Computed values

CdSnO2 (Pmm2, orthorhombic), at 8 GPa by HISS → calculated smallest direct gap 1.684 eV
C4H10N2O4 (P212121, orthorhombic), -1.5% biaxial strain in the (001) plane, other dimensions held by EV93 → calculated smallest direct gap 4.946 eV; vs observed: unstrained C4H10N2O4 (P212121): optical gap 5.1 eV (single crystal, UV-vis absorbance and diffuse reflectance edge)
In2Ga5P6Sb (R3m, rhombohedral) by HSE06 → calculated smallest direct gap 0.758 eV
CdSiN2 (I-42d, tetragonal), +1.2% biaxial strain in the (001) plane by PBEsol+D3(BJ) → calculated smallest direct gap 2.366 eV
BaAg2SnSe3Te (P1, triclinic), -1% biaxial strain in the (001) plane by WC → calculated smallest direct gap 0.232 eV
PbN3Cl (P21/m, monoclinic) by PBEsol → calculated smallest direct gap 2.782 eV
CsNa2AsO4 (I-42m, tetragonal) by DD-RSH-CAM → calculated smallest direct gap 7.566 eV
ordered In0.5Al0.5P0.75Sb0.25 (Cm, monoclinic) by HSE06 → calculated smallest direct gap 1.051 eV, shear modulus (Hill average) 37.75 GPa, Young's modulus (Hill average) 95.96 GPa, Poisson's ratio (Hill average) 0.271, Vickers hardness (empirical estimate) 5.700 GPa, longitudinal speed of sound in a polycrystal 5.371 km/s